DFT results

Y(CO3)F (space group P-62c) was studied in DFT-r2SCAN, where its formation energy equals -2.91 eV/atom.
CaMn2P2 (space group P-3m1) was studied in DFT-r2SCAN, where its volume equals 19.5 Å³/atom.
Within r2SCAN, of the electrons alone, at long wavelengths, Sm2Ti2O7 (space group P2_1) is found to have a refractive index of 2.245 and a birefringence of 0.100.
Cs2Cd6As5 (space group Imm2) was studied in DFT-r2SCAN, where its theoretical band gap equals 0.00 eV.
NaLiAgSn (space group F-43m) was studied in DFT-PBEsol, where its logarithmic mean energy of the phonons that couple equals 12.1 meV and its product of λ and the phonons' mean square energy equals 113 meV².
Within r2SCAN+rVV10, MgGa2As2S4 (space group P-3m1) (temperature: 300) is found to have a lattice thermal conductivity in r2SCAN with dispersion forces at 300 K in the best direction of 29.3 W/(m K), a mean lattice thermal conductivity with one isotope of each element at 300 K by the Boltzmann equation in r2SCAN of 20.16 W/(m K), a share of the heat-carrying phonons' scattering that is by four-phonon collisions at 300 K by the Boltzmann equation in r2SCAN of 12 % and a free path beyond which half of the heat is carried at 300 K by the Boltzmann equation in r2SCAN of 76.8 nm.
Within DFT-r2SCAN, MoSi (space group P4/nmm) is found to have a magnetic moment of 0.00 μB/atom.
delafossite LaCuO2 (space group R-3m) was studied in DFT-r2SCAN, where its magnetic moment equals 0.00 μB/atom.
Within DFT-r2SCAN, CaOsO3 (space group Cmcm) is found to have a magnetic moment of 0.00 μB/atom.
KAgCl2 (space group Pmn21) was studied in r2SCAN+rVV10, where its volume equals 25.0 Å³/atom.
Ti2NbAl (space group Cmcm) was studied in r2SCAN+rVV10, where its volume equals 16.6 Å³/atom.
Within DFT-HSE06, RbAu(IO3)4 (space group C2) is found to have a theoretical band gap of 3.73 eV. In the lab, it shows a band gap of 2.5 eV.
Ba2BiScO6 (space group Fm-3m) was studied in DFT-r2SCAN, where its electronic permittivity equals 4.64, its lowest optical vibration at Γ equals 35 cm⁻¹, its highest vibration at Γ, with the longitudinal shift equals 713 cm⁻¹ and its mean frequency of the polar vibrations equals 149 cm⁻¹.
Within DFT-PBEsol, ScTiRuB2 (space group Pmc21) is found to have a formation energy of -0.77 eV/atom.
ThZnP2 (space group P3m1) was studied in DFT-r2SCAN, where its theoretical band gap equals 1.26 eV.
MgMn2F6 (space group R3) was studied in PBE+U, where its theoretical least direct gap equals 4.26 eV.
Within DFT-r2SCAN, K2TlAgF4 (space group P4/mmm) is found to have a density of 5.27 g/cm³ and a cohesive energy of 3.45 eV/atom.
Within DFT-PBEsol, TaAu2 (space group P6/mmm) is found to have a phonon-limited resistivity at 300 K along the best direction of 6.22 μΩ cm, a ratio of the highest to the lowest resistivity by direction of 4.72, a phonon-limited resistivity at 77 K by Ziman's formula of 2.45 μΩ cm, a rise of the phonon-limited resistivity with temperature at 300 K of 0.35 % per K, a Drude lifetime of the electrons at 300 K of 15.1 fs and a plasma energy in PBEsol of 4.98 eV.
CsThAu4 (space group P6/mmm) was studied in DFT-r2SCAN, where its volume equals 29.2 Å³/atom.
Within r2SCAN+rVV10, ZnBr3Cl (space group C2/c) is found to have a magnetic moment of 0.00 μB/atom.
Ga2GeI8 (space group C2/m) was studied in DFT-r2SCAN, where its density-of-states mass of the electrons equals 0.97 mₑ, its electron mass in the lightest direction equals 0.40 mₑ, its electron mass in the heaviest direction equals 1.31 mₑ, its electrons' distance to the next band at their edge equals 0.45 eV, its density-of-states mass of the holes equals 2.07 mₑ and its hole mass in the lightest direction equals 1.23 mₑ.
SrCaTl14 (space group P-6m2) was studied in PBEsol, quasi-harmonic to first order, where its mean linear thermal expansion at 300 K by PBEsol equals 29.8 10⁻⁶/K, its mean Grüneisen parameter at 300 K by PBEsol equals 2.14 and its thermal pressure coefficient at 300 K by PBEsol equals 3.11 MPa/K.
Within DFT-r2SCAN, RbPb2Br5 (space group I4/mcm) is found to have an electronic permittivity of 4.55.
Lu2OsI2 (space group R-3m) was studied in DFT-HSE06, where its theoretical band gap equals 0.00 eV.